{"compound": "ordered Cd0.2Zn0.8Se", "space_group": "Cm, #8", "method": "HSE06@PBE", "calculated maximum gap around the Fermi energy [eV]": 1.824, "calculated highest occupied to lowest unoccupied eigenvalue gap [eV]": 1.824, "lab value": "Cd0.2Zn0.8Se (alloy, zincblende, F-43m): band gap = 2.37 eV (film, 300 K, spectroscopic ellipsometry)"}
{"compound": "orthorhombic GeS", "space_group": "Pnma, #62", "system": "atomically thin sheet, 3 layers", "method": "rev-vdW-DF2", "CBM effective mass [mₑ]": 1.51}
{"compound": "MnVCS", "space_group": "P3m1", "system": "N substituting for C (next to 6 V), 12.5% N", "method": "DFT (PBEsol)", "a-axis lattice constant [Å]": 2.914, "unit-cell edge length c [Å]": 11.29, "mean distance between the dopant and its 6 nearest neighbours [Å]": 2.112, "ΔV/V (per-atom volumes) [%]": -0.388}
{"compound": "Cd3Zn3TeS2Se3", "space_group": "P31m", "system": "neutral Te-on-Cd antisite, 36-atom cell, from the pure elements", "method": "vdW-DF-C09", "remark": "doubtful: it includes the strain energy of another functional's geometry", "defect formation enthalpy ΔHf [eV]": 2.59}
{"compound": "RuPd2NiGe2", "space_group": "P-4m2, #115", "system": "(001) surface plane, 13.0 Å film", "method": "DFT (PBEsol)", "remark": "doubtful: it includes the strain energy of another functional's geometry", "surface energy σ [J m⁻²]": 1.38}
{"compound": "SnWS2TeSe", "space_group": "P3m1, #156", "method": "DFT (PBEsol)", "remark": "doubtful: it includes the strain energy of another functional's geometry", "ΔE_mix vs. P3m1 SnWS2Se2 and P3m1 SnWS2Te2 [meV/atom]": 39.40}
{"compound": "Pt3Hg", "space_group": "Pm-3m, #221", "system": "Ga atom occupying a Hg lattice site, 1 in 8", "method": "DFT (PBEsol)", "substitution energy [eV]": -1.75}
{"compound": "α-ZnP2", "system": "(001) surface plane, 18.4 Å film", "method": "HSE06@PBE", "calculated bandgap energy [eV]": 2.13, "lab value": "bulk ZnP2 (P43212): band gap = 2.1 eV (single crystal, indirect gap)"}
{"compound": "Ta", "system": "(110)-oriented film, about 14 Å thick, with Fe for the outermost Ta", "method": "DFT (PBE)", "net magnetization [μ_B/atom]": 0.70}
{"compound": "Au4Pb2As2PSb", "space_group": "Cm", "method": "RPBE", "calculated bandgap energy [eV]": 0.00}
{"compound": "rock-salt SnTe", "space_group": "Fm-3m", "system": "(110) surface, 4.5 Å film", "method": "MS2", "surface energy σ [J m⁻²]": 0.25}
{"compound": "Cs2PtCl3F3", "space_group": "Fmm2, #42", "method": "r2SCAN+SOC", "calculated bandgap energy [eV]": 2.17}
{"compound": "HfSe2", "system": "P atom occupying a Se lattice site in a sheet, 3.12% P", "method": "DFT-LDA", "N(E) within ~0.4 eV of EF [states/eV per atom]": 0.196}
{"compound": "ordered In0.25Ga0.75Se", "space_group": "P2_1/m, #11", "system": "atomically thin sheet, 3 layers", "method": "r2SCAN+D3(BJ)", "remark": "doubtful", "VBM depth below vacuum [eV]": 5.56}
{"compound": "PbSb2O6-type SrSb2O6", "space_group": "P-31m", "system": "(10-11) surface, 7.0 Å film", "method": "DFT-LDA", "EA [eV]": 4.84}
{"compound": "NaSr2O6Cl", "space_group": "Fm-3m, #225", "method": "GW (G0W0@PBE)", "calculated bandgap energy [eV]": 3.65}
{"compound": "GaN", "system": "(10-10)-oriented film, about 8 Å thick, with Al for the outermost Ga", "method": "DFT (PBEsol)", "average nearest-neighbor distance [Å]": 1.851, "out-of-plane distance between the outermost atoms [Å]": 6.268, "shortest interatomic distance between a substituted site and the remainder of the film [Å]": 1.777}
{"compound": "PbCd2Zn3Se6", "space_group": "Cm, #8", "method": "DFT (PBE)", "a-axis lattice constant [Å]": 15.38, "lattice parameter b [Å]": 4.217, "unit-cell edge length c [Å]": 10.71, "crystal density [g/cc]": 5.648, "average nearest-neighbor distance [Å]": 2.557, "β (conventional cell) [deg]": 111.0}
{"compound": "Bi2Te3", "system": "atomically thin sheet", "method": "DFT (PBE)", "VBM depth below vacuum [eV]": 5.32}
{"compound": "ordered Ta0.5Nb0.5N", "space_group": "Pmm2, #25", "system": "neutral Ta vacancy, 32-atom cell, from the pure elements", "method": "AM05", "remark": "doubtful: it includes the strain energy of another functional's geometry", "defect formation enthalpy ΔHf [eV]": 4.21}
{"compound": "SnO", "space_group": "Pmn2_1, #31", "system": "atomically thin sheet, 3 layers", "method": "PBE+D3(BJ)", "cleavage energy [J m⁻²]": 0.42}
{"compound": "cubic CdS", "space_group": "F-43m, #216", "system": "(110) surface plane, 12.5 Å film", "method": "DFT (PBE)", "average nearest-neighbor distance [Å]": 2.515, "vertical distance between the film's topmost and bottommost nuclei [Å]": 10.77, "shortest interatomic contact [Å]": 2.478}
{"compound": "MoCrC2", "space_group": "P63/mmc", "system": "V substituting for Mo, 1 in 8", "method": "DFT (PBEsol)", "substitution energy [eV]": -0.44}
{"compound": "Cd3AlGaSnO8", "space_group": "Cm, #8", "method": "DFT (PBE)", "crystal density [g/cc]": 6.181, "average nearest-neighbor distance [Å]": 2.024, "a-axis lattice constant [Å]": 18.34, "lattice parameter b [Å]": 3.370, "unit-cell edge length c [Å]": 5.963, "β (conventional cell) [deg]": 97.18}